First-principles data

Within DFT-PBEsol, ScRuCuSn (#216) is found to have an incompressibility of 148 GPa.

Within DFT-r2SCAN, Co₄AgTi₅ (#123) (remark: doubtful) is found to have an incompressibility of 145 GPa.

Lu₆Ga₂N (#225) was studied in DFT-r2SCAN, where its incompressibility equals 74 GPa.

Within MACE-MPA-0 (machine-learned potential), BaRhPO₆ (#163) is found to have an incompressibility of 109 GPa.

Within DFT-r2SCAN, Ti₃MoCo₂Cu₂ (#99) is found to have an incompressibility of 180 GPa.

Ti₄AlC₂O (#187) was studied in MACE-MPA-0 (machine-learned potential), where its incompressibility equals 149 GPa.

Within SevenNet-0 (machine-learned potential), TaTi₄W₅ (#123) is found to have an incompressibility of 214 GPa.

Mg2SnTe4 (I-42m) was studied in optPBE-vdW, where its incompressibility equals 21 GPa.

Within DFT-r2SCAN, LaIrGaSi (#63) is found to have an incompressibility of 113 GPa.

MgAg₂HfSe₄ (#82) was studied in HSE12s, where its incompressibility equals 46 GPa.

Within PET-MAD-S 1.6 (machine-learned potential), MoWPt₄ (#12) is found to have an incompressibility of 259 GPa.

AgMnTe2 (Cm) was studied in MACE-MPA-0 (machine-learned potential) (remark: doubtful), where its incompressibility equals 42 GPa.

KTlHg₂Sb₂ (#164) was studied in vdW-DF2, where its incompressibility equals 18 GPa.

MgTi₃Pt₄ (#166) was studied in EAM (force field), where its incompressibility equals 169 GPa.

Within PET-OMat-S+D3(BJ) (machine-learned potential), LiVPtHg (F-43m) is found to have an incompressibility of 144 GPa.

Within SevenNet-l3i5 (machine-learned potential), LuSb2O4Cl (P4/mmm) is found to have an incompressibility of 82 GPa.

Within MACE-MPA-0 (machine-learned potential), NbPt₂ (#71) is found to have an incompressibility of 246 GPa.

RbTlZn₂P₂ (#164) was studied in DFT-r2SCAN, where its incompressibility equals 44 GPa.

Within PET-OMat-S (machine-learned potential), Nb₃MoC₂N₂ (#156) is found to have an incompressibility of 304 GPa.

Within PET-OMat-S (machine-learned potential), Co₅Al₃ (#156) is found to have an incompressibility of 143 GPa.

MnFePtPd (#44) (on the lattice of MnFePtNi) was studied in DFT-PBEsol, where its incompressibility equals 275 GPa.

Within N12, AgIn₃P₂Te₂ (#115) is found to have an incompressibility of 53 GPa.

MoPtAu (#65) (on the lattice of MoPdPt) was studied in DFT-PBEsol, where its incompressibility equals 321 GPa.

Within EAM (force field), PdNi4 (C2/m) is found to have an incompressibility of 160 GPa.

Zr₂Ir₂SnAl (#187) was studied in PET-OMAD-S (machine-learned potential), where its incompressibility equals 162 GPa.

Within DFT-PBEsol, Cs5AuO2Se (P4/mmm) is found to have an incompressibility of 22 GPa.

Within DFT-PBEsol, Ir₇Zn (#225) is found to have an incompressibility of 348 GPa.

PbHg₃Te₄ (#38) was studied in PET-OMat-S (machine-learned potential), where its incompressibility equals 29 GPa.

Within r2SCAN+D3(BJ), Se₂Br (#12) (on the lattice of Se2Cl) is found to have an incompressibility of 38 GPa.

Within DFT-HSE06, CaBePH (#156) is found to have an incompressibility of 74 GPa.

rock-salt InN (Fm-3m) (on the lattice of HfN) was studied in DFT-PBEsol (remark: doubtful: two programs disagree under PBEsol), where its incompressibility equals 286 GPa. Experiment gives unstrained InN (Fm-3m) a bulk modulus of 170 GPa.

TaCoSi (#216) was studied in DFT (LDA), where its incompressibility equals 231 GPa.